rev-vdW-DF2 run on Re4S4Te3Se [R3m] finished: average DOS within approximately ±0.4 eV of the Fermi level = 0.133 states/eV per atom
DFT (PBEsol) run on Ba3Hf3Sb2P4 [P-1] finished: average DOS within approximately ±0.4 eV of the Fermi level = 0.298 states/eV per atom, Voigt–Reuss–Hill shear modulus = 35.07 GPa, E_Hill = 89.50 GPa, maximum phonon frequency at Γ (simulation cell) = 313.5 cm⁻¹, mixing energy relative to BaHfP2 and BaHfSb2 in the R-3m structure = 30.87 meV/atom, νH = 0.276
DFT (PBEsol) run on Fe3AlGe2 [Cmmm] finished: average DOS within approximately ±0.4 eV of the Fermi level = 0.641 states/eV per atom, electron spin polarization in an energy window around EF = -54.73 %, maximum phonon frequency at Γ (simulation cell) = 387.0 cm⁻¹, maximum site-projected spin moment = 1.503 Bohr magnetons
MS-B86bl run on CoRhSi4 [P4/mmm] finished: average DOS within approximately ±0.4 eV of the Fermi level = 0.263 states/eV per atom
DFT-LDA run on Ca3Pd6Sn2Pb [C2/m] finished: average DOS within approximately ±0.4 eV of the Fermi level = 0.474 states/eV per atom
DFT-LDA run on L12 HfPt3 [Pm-3m] finished: average DOS within approximately ±0.4 eV of the Fermi level = 0.143 states/eV per atom
DFT-LDA run on W2Mo2Ge3Si5 [P4mm] finished: average DOS within approximately ±0.4 eV of the Fermi level = 0.169 states/eV per atom
DFT (PBEsol) run on Eu2Mg2SiGe [Pmc21] finished: average DOS within approximately ±0.4 eV of the Fermi level = 2.346 states/eV per atom, electron spin polarization in an energy window around EF = 94.74 %, Voigt–Reuss–Hill shear modulus = 37.09 GPa, E_Hill = 89.87 GPa, maximum site-projected spin moment = 6.813 Bohr magnetons, νH = 0.211
r2SCAN meta-GGA run on Pd2Au8InSn [P-1] finished: average DOS within approximately ±0.4 eV of the Fermi level = 0.302 states/eV per atom, maximum phonon frequency at Γ (simulation cell) = 144.5 cm⁻¹, mixing energy relative to PdAu4In and PdAu4Sn in the C2/m structure = -0.973 meV/atom
DFT-LDA run on TiGeSn2S4Se4 [P1] finished: average DOS within approximately ±0.4 eV of the Fermi level = 0.221 states/eV per atom
r2SCAN meta-GGA run on FeMn4 [I4/m] finished: average DOS within approximately ±0.4 eV of the Fermi level = 0.853 states/eV per atom, maximum site-projected spin moment = 2.335 Bohr magnetons
BEEF-vdW run on Mg2AgPd2Sn [C2/m] finished: average DOS within approximately ±0.4 eV of the Fermi level = 0.300 states/eV per atom
HSE06 hybrid DFT run on In2GaBSb2P2 [Pmm2] finished: average DOS within approximately ±0.4 eV of the Fermi level = 0.080 states/eV per atom, mixing energy relative to In2GaBSb4 and In2GaBP4 in the Pmm2 structure = 88.61 meV/atom
AM05 run on Ag3Cd2BiO6 [C2/m], biaxially strained by -2% in the (010) plane finished: average DOS within approximately ±0.4 eV of the Fermi level = 0.225 states/eV per atom
LAK run on MoIr2Zn [Cmmm] finished: average DOS within approximately ±0.4 eV of the Fermi level = 0.476 states/eV per atom
MS-B86bl run on 4Hb-TaS2, biaxially strained by -1.5% in the (11-20) plane finished: average DOS within approximately ±0.4 eV of the Fermi level = 0.501 states/eV per atom
DFT-LDA run on Ta2NbN3 [P-62c] finished: average DOS within approximately ±0.4 eV of the Fermi level = 0.142 states/eV per atom, mixing energy relative to TaN and NbN in the P-62m structure = 6.116 meV/atom
MS-B86bl run on Zr6SnSi [Pm-3] finished: average DOS within approximately ±0.4 eV of the Fermi level = 1.214 states/eV per atom, mixing energy relative to Zr3Si and Zr3Sn in the Pm-3n structure = 14.93 meV/atom
SOGGA run on Ca2RuGa3 [R-3m] finished: average DOS within approximately ±0.4 eV of the Fermi level = 0.596 states/eV per atom
r2SCAN meta-GGA run on Ti3MoN2 [Imma], on the lattice of HfTi3N2 finished: average DOS within approximately ±0.4 eV of the Fermi level = 0.669 states/eV per atom
HSE06 hybrid DFT run on MnRu2Sn [R-3m] finished: average DOS within approximately ±0.4 eV of the Fermi level = 0.420 states/eV per atom, maximum site-projected spin moment = 4.079 Bohr magnetons [observed: MnRu2Sn (Fm-3m): ordered moment 3.4 μB (for Mn, 15 K, neutron powder diffraction)]
HSEsol+SOC run on La3RuBi [R3m] finished: average DOS within approximately ±0.4 eV of the Fermi level = 0.691 states/eV per atom
HSE06 hybrid DFT run on hcp Ca [P63/mmc] finished: average DOS within approximately ±0.4 eV of the Fermi level = 0.975 states/eV per atom
DFT-LDA run on LaLuScAu3 [I4/mmm] finished: average DOS within approximately ±0.4 eV of the Fermi level = 0.822 states/eV per atom
HSEsol run on VNb5N6 [P-62m] finished: average DOS within approximately ±0.4 eV of the Fermi level = 0.158 states/eV per atom
r²SCAN+rVV10 run on Mo3ZrSe8 [P-3m1] finished: average DOS within approximately ±0.4 eV of the Fermi level = 0.553 states/eV per atom
DFT-LDA run on NbPtSi [Pnma], in the HfPtSi lattice finished: average DOS within approximately ±0.4 eV of the Fermi level = 0.594 states/eV per atom
DFT-LDA run on Sn3VS7Te [P3m1] finished: average DOS within approximately ±0.4 eV of the Fermi level = 0.253 states/eV per atom, electron spin polarization in an energy window around EF = 66.50 %, maximum site-projected spin moment = 1.330 Bohr magnetons
HSEsol run on Zr4Ta4Se3S [I4mm], in the Ti4Ta4Se3S lattice finished: average DOS within approximately ±0.4 eV of the Fermi level = 0.376 states/eV per atom
HLE17 run on Ti2TaNbCu8 [C2/m] finished: average DOS within approximately ±0.4 eV of the Fermi level = 0.548 states/eV per atom
rVV10 run on MnGa4 [Im-3m] finished: average DOS within approximately ±0.4 eV of the Fermi level = 0.413 states/eV per atom, maximum site-projected spin moment = 1.089 Bohr magnetons [observed: ordered moment 0.8 μB (for Mn, at 1.5 K, by neutron powder diffraction, on a polycrystal)]
HISS run on Y3Co2Pd [P4/mmm] finished: average DOS within approximately ±0.4 eV of the Fermi level = 0.424 states/eV per atom, electron spin polarization in an energy window around EF = 18.11 %, maximum site-projected spin moment = 1.626 Bohr magnetons